| Formula | Symmetry | System | Method | Remark | Result | measured |
|---|---|---|---|---|---|---|
| Sc3Te4I | Cm | - | r2SCAN+rVV10 | - | crystallographic density Dx 5.12 g/cm^3; E_hull (compound itself excluded from the hull) 35 meV atom⁻¹; cohesive energy (E_coh) 4.42 eV per atom | - |
| α-ErAlB4 | - | - | DFT-r2SCAN | 4f moments left out | net spin moment 0.00 μB per atom | - |
| Y2ThCu4 | Imm2 | interstitial H | DFT-r2SCAN | - | Eb of one added H atom 0.90 eV; lattice volume expansion due to a single hydrogen interstitial 1.5 Å^3; ΔM_tot of the cell on adding one H atom -0.49 μB | - |
| orthorhombic cesium hydride | Cmcm | - | r2SCAN+rVV10 | - | mean atomic volume 28.2 Å³/atom | CsH (Fm-3m): volume 32.40 Å³/atom (diffraction) |